YAlO3 (yttrium monoaluminate) (R-3c), under 2.5 GPa pressure
functional: LDA
average volume per atom: 10 Å3/atom
measured: YAlO3 (P63/mmc) at ambient pressure: volume 12.34 Å³/atom (diffraction)

TeO2 (tellurium(IV) oxide) (Pmc21)
functional: PBE+D3
average volume per atom: 16 Å3/atom
measured: TeO2 (P41212): volume 14.66 Å³/atom (diffraction)

LiAu3 (I4/mmm)
functional: WC
average volume per atom: 16 Å3/atom
measured: LiAu3 (Pm-3m): volume 15.68 Å³/atom (diffraction)

HfWN2 (P-6m2), at 2 GPa
functional: r²SCAN
average volume per atom: 11 Å3/atom